[SCAN] Ba5Bi2OSe (P4/mmm), Sb substituting for Se, 1 in 4: calculated widest band gap in the vicinity of the Fermi level = 0.872 eV, calculated energy gap between occupied and unoccupied states = 0.000 eV
[PBEsol] BaCaPb (Pnma): calculated widest band gap in the vicinity of the Fermi level = 0.212 eV, calculated energy gap between occupied and unoccupied states = 0.212 eV
[HSE06] post-perovskite MgGeO3 (Cmcm), Au substituting for Mg, 1 in 6: calculated widest band gap in the vicinity of the Fermi level = 2.293 eV, calculated energy gap between occupied and unoccupied states = 2.293 eV, net magnetic moment of the simulation cell (spin only) = 1 μB, maximum site-projected spin moment = 0.556 μB [measured: undoped MgGeO3 (Pbca): optical gap 5.68 eV (polycrystal, 295 K, diffuse reflectance)]
[SCAN0] ClLuO4Sb2 (P4/mmm): calculated widest band gap in the vicinity of the Fermi level = 2.645 eV, calculated energy gap between occupied and unoccupied states = 2.645 eV
[PBEsol] hexagonal lanthana (P-3m1), Er-on-La substitution, 1 in 18: calculated widest band gap in the vicinity of the Fermi level = 2.439 eV, calculated energy gap between occupied and unoccupied states = 0.798 eV [measured: undoped La2O3 (P-3m1): band gap 5.4 eV (single crystal, optical absorption edge)]
[HSE06] KNa2Au3As2 (R-3m): calculated widest band gap in the vicinity of the Fermi level = 0.575 eV, calculated energy gap between occupied and unoccupied states = 0.575 eV
[B1WC] Cd8Se5Te3 (P3m1): calculated widest band gap in the vicinity of the Fermi level = 0.905 eV, calculated energy gap between occupied and unoccupied states = 0.905 eV
[r²SCAN] As3BrO6Pb2 (P21/m), Sn-on-As substitution (site 1 of 3), 1 in 12: calculated widest band gap in the vicinity of the Fermi level = 2.183 eV, calculated energy gap between occupied and unoccupied states = 0.924 eV
[DSH] fergusonite YNbO4 (C2/c), V substituting for Nb, 1 in 4: calculated widest band gap in the vicinity of the Fermi level = 6.021 eV, calculated energy gap between occupied and unoccupied states = 6.021 eV [measured: undoped YNbO4 (monoclinic fergusonite, C2/c): band gap 4.55 eV (powder, UV-vis diffuse reflectance)]
[HSE06] CuMnRbTe2 (Imm2), neutral Te-on-Mn antisite defect, 30-atom cell: calculated widest band gap in the vicinity of the Fermi level = 0.942 eV, calculated energy gap between occupied and unoccupied states = 0.942 eV, net magnetic moment of the simulation cell (spin only) = 5 μB, maximum site-projected spin moment = 4.351 μB
[sX-LDA] stannite-type Cu2SiTe4Zn: calculated widest band gap in the vicinity of the Fermi level = 0.898 eV, calculated energy gap between occupied and unoccupied states = 0.898 eV [measured: band gap 1.47 eV (tetragonal)]
[HSE06] In4S2Se3Te, isolated sheet: calculated widest band gap in the vicinity of the Fermi level = 0.892 eV, calculated energy gap between occupied and unoccupied states = 0.892 eV
[AM05+U] CdTe7Zn6 (R3m): calculated widest band gap in the vicinity of the Fermi level = 1.067 eV, calculated energy gap between occupied and unoccupied states = 1.067 eV
[HSE06] HgB24P10As10Sb5 (C2): calculated widest band gap in the vicinity of the Fermi level = 0.435 eV, calculated energy gap between occupied and unoccupied states = 0.000 eV
[SOGGA] Ga2In4Se3Te3 (P3m1): calculated widest band gap in the vicinity of the Fermi level = 0.218 eV, calculated energy gap between occupied and unoccupied states = 0.218 eV
[PBEsol] Al2As3In6P5 (P1), Si-on-Al substitution (next to 2 As and 2 P), 1 in 4: calculated widest band gap in the vicinity of the Fermi level = 0.488 eV, calculated energy gap between occupied and unoccupied states = 0.000 eV
[PBEsol] titania-II, Ca-on-Ti substitution, 1 in 8: calculated widest band gap in the vicinity of the Fermi level = 2.298 eV, calculated energy gap between occupied and unoccupied states = 0.138 eV [measured: TiO2 (Pbcn): band gap 3.18 eV (powder, nanostructure, valence-loss EELS and UV-VIS diffuse reflectance)]
[r²SCAN] MgB4 (magnesium tetraboride) (Pnma), N-on-B substitution (4-fold site), 1 in 32: calculated widest band gap in the vicinity of the Fermi level = 0.561 eV, calculated energy gap between occupied and unoccupied states = 0.561 eV
[optB88-vdW] HfO4Sn (Cmmm), Bi-on-Sn substitution, 1 in 8: calculated widest band gap in the vicinity of the Fermi level = 1.275 eV, calculated energy gap between occupied and unoccupied states = 0.000 eV
[LC-ωPBE] CsBiNb2O7 (Pmc21): calculated widest band gap in the vicinity of the Fermi level = 9.119 eV, calculated energy gap between occupied and unoccupied states = 9.119 eV
[HSE06] Cd6S5Se (C222), I-on-S substitution (site 2 of 3), 1 in 10: calculated widest band gap in the vicinity of the Fermi level = 1.767 eV, calculated energy gap between occupied and unoccupied states = 0.000 eV
[GAM] HgZn2S3 (Cm), Sb substituting for S (next to 2 Hg and 2 Zn), 1 in 15: calculated widest band gap in the vicinity of the Fermi level = 0.430 eV, calculated energy gap between occupied and unoccupied states = 0.110 eV
[r²SCAN] Sc2Se3 (P-31c), neutral Se interstitial, 40-atom cell: calculated widest band gap in the vicinity of the Fermi level = 1.115 eV, calculated energy gap between occupied and unoccupied states = 1.115 eV [measured: undoped Sc2Se3 (Fddd): band gap 2.13 eV]
[r2SCAN+rVV10] O4Sn3Zn (Amm2), Sb-on-Zn substitution (site 1 of 2), 1 in 4: calculated widest band gap in the vicinity of the Fermi level = 0.511 eV, calculated energy gap between occupied and unoccupied states = 0.000 eV
[r2SCAN0] BaCoOS (P21/m): calculated widest band gap in the vicinity of the Fermi level = 4.228 eV, calculated energy gap between occupied and unoccupied states = 4.228 eV, maximum site-projected spin moment = 2.538 μB [measured: BaCoOS (Cmcm): band gap 1.3 eV (single crystal, 295 K, optical conductivity from reflectance); BaCoOS (orthorhombic, BaZnSO type, Cmcm): ordered moment 3.017 μB (single crystal, for Co, 100 K, neutron Laue diffraction refinement)]
[r²SCAN] SiO2 (silicon dioxide) (P-1), Pt-on-Si substitution (site 1 of 2), 1 in 12: calculated widest band gap in the vicinity of the Fermi level = 2.039 eV, calculated energy gap between occupied and unoccupied states = 0.638 eV [measured: undoped SiO2 (amorphous, fused silica): band gap 9.0 eV (298 K)]
[HSE06] CaTeO4 (calcium tellurate) (Pbcn), S-on-O substitution (next to 2 Te), 1 in 32: calculated widest band gap in the vicinity of the Fermi level = 3.863 eV, calculated energy gap between occupied and unoccupied states = 3.863 eV
[HISS] CoFCl, sheet: calculated widest band gap in the vicinity of the Fermi level = 4.868 eV, calculated energy gap between occupied and unoccupied states = 4.868 eV, maximum site-projected spin moment = 2.682 μB
[HSE06] Hg3S4Se2Zn3 (Pmm2), neutral H at an interstitial site, 24-atom cell: calculated widest band gap in the vicinity of the Fermi level = 0.858 eV, calculated energy gap between occupied and unoccupied states = 0.000 eV
[evGW0@r2SCAN] F3GaH3N (C2), Zn-on-Ga substitution, 1 in 6: calculated widest band gap in the vicinity of the Fermi level = 5.321 eV, calculated energy gap between occupied and unoccupied states = 4.061 eV
[MS1] 4H-SiC (P63mc), Zn substituting for Si (site 2 of 2), 1 in 16 (remark: doubtful: the moment doesn't fit the electron count, so bands are partly filled on this k-mesh): calculated widest band gap in the vicinity of the Fermi level = 1.332 eV, calculated energy gap between occupied and unoccupied states = 0.000 eV [measured: undoped SiC (4H, P63mc): band gap 3.2 eV (300 K)]
[GW (G0W0 from r2SCAN)] Bi2ClInSe4 (C2/m), neutral Se vacancy (next to 2 Bi and 1 In), 24-atom cell (remark: doubtful): calculated widest band gap in the vicinity of the Fermi level = 1.312 eV, calculated energy gap between occupied and unoccupied states = 1.312 eV